Calculated properties

HSE06 predicts that LiAgO (I4/mmm) has a net magnetization of 0.00 μB/atom.

the study of a defect in DD-RSH-CAM (with r²SCAN+rVV10's lattice and size correction) gives a hydrogen interstitial in CsBa2As5 (Cmc21) a DD-RSH-CAM donor ionization energy of 0.69 eV, a DD-RSH-CAM acceptor transition level of the defect relative to the valence band maximum of 0.41 eV, a DD-RSH-CAM depth of the defect's deepest level from the nearer band edge of 0.41 eV and a DD-RSH-CAM formation energy of H_i⁺ at the VBM referenced to H2 gas of 0.98 eV.

HSE06 gives Cu2GeSe2S (Cc) a theoretical Eg of 0.65 eV.

HSE06 with spin-orbit coupling predicts that Ga16AsN15 (Im-3m) has a HSE06 energy gap without minus with spin-orbit interaction of 0.04 eV.

r2SCAN gives a neutral vacancy on the platinum sublattice in Mg2Pt (Fd-3m) a ΔM_tot per vacancy of 0.00 μB.

r²SCAN+rVV10 gives YCu3Te3 (R-3) a heat of formation of -0.60 eV atom⁻¹.

PBEsol predicts that Ti4O5 (I4/m) has a mean atomic volume of 9.8 Å^3/atom.

r²SCAN+U gives SrNi2(AsO4)2 (R-3) (remark: without LO-TO splitting) a highest optical phonon frequency at Γ of 911 cm^-1.

r²SCAN+rVV10 gives BiAuTe (C2/m) a theoretical density of 10.13 g/cm3, an energy relative to competing phases of 129 meV/atom, a crystal binding energy relative to isolated atoms of 2.98 eV atom⁻¹ and a DOS at the Fermi level of 0.26 per eV per atom.

r²SCAN+rVV10 gives Pb5Bi3 (111) (I4/mcm) a work function φ of 3.96 eV.

HSE06 gives Ca2PO3N (Pnma) a theoretical minimum direct band gap of 5.42 eV, a theoretical density of 3.31 g/cm3 and an energy relative to competing phases of -7 meV/atom.

r2SCAN predicts that LuRu (221) (Pm-3m) has a specific surface energy of 2.00 J/m2.

r²SCAN+U gives SrBiVO5 (P-1) a heat of formation of -2.49 eV atom⁻¹.

HSE06 gives CuC3N3H4Cl (P-1) a theoretical minimum direct band gap of 3.84 eV.

Experimentally, Lu2Si2O7 (C2/m) has an optical gap of 7.15 eV (10 K, exciton peak in synchrotron VUV luminescence excitation). HSE06 predicts that Lu2Si2O7 (P43212) has a theoretical Eg of 7.03 eV.

In the lab, La2Be2O5 (C2/c) shows a density of 6.061 g/cm³ (monoclinic, single crystal, X-ray density, X-ray diffraction). r2SCAN predicts that lanthanum beryllate (La2Be2O5) (C2/c) has a theoretical density of 6.07 g/cm3, an energy relative to competing phases of 10 meV/atom and a crystal binding energy relative to isolated atoms of 6.66 eV atom⁻¹.